Simulation summary

| compound | symmetry | case | functional | remark | result | expt. |
|---|---|---|---|---|---|---|
| tiemannite (HgSe) | - | - | GAM | - | atomic volume 32.8 Å3/atom | volume 28.07 Å³/atom (diffraction) |
| orthorhombic Au1 Cu1 Ge1 La2 Sn1 Zn4 | #38 | - | BEEF-vdW | - | D(E) averaged from about 0.4 eV below to about 0.4 eV above EF 0.427 states/eV per atom | - |
| monoclinic Ga1 N6 Sc5 | #10 | - | MACE-MPA-0 (machine-learned potential) | - | softest optical mode frequency at q = 0 (negative if unstable) 77.42 cm-1 | - |
| tetragonal Au1 Cu1 Zn2 | #123 | lattice fixed to that of Pt2AuCu | HSE | - | D(E) averaged from about 0.2 eV below to about 0.2 eV above EF 0.252 states/eV per atom; mean carrier speed at the Fermi energy 11.29 10⁵ m/s | - |
| cubic ordered Ba0.75Ca0.25O | #221 | - | DSH | - | calculated bandgap energy 4.71 eV | - |
| cubic Al1 Pd1 Rh1 Zr1 | #216 | - | rev-vdW-DF2 | - | D(E) averaged from about 0.2 eV below to about 0.2 eV above EF 0.690 states/eV per atom; mean carrier speed at the Fermi energy 3.918 10⁵ m/s | - |
| orthorhombic Cu2 O3 Si1 | #36 | - | DFT-LDA | doubtful: it includes the strain energy of another functional's geometry | E_form -1.73 eV per atom | - |
| tetragonal ordered CdSi0.5Ge0.5N2 | #82 | - | vdW-DF3-opt1 | - | E_form -0.41 eV per atom | - |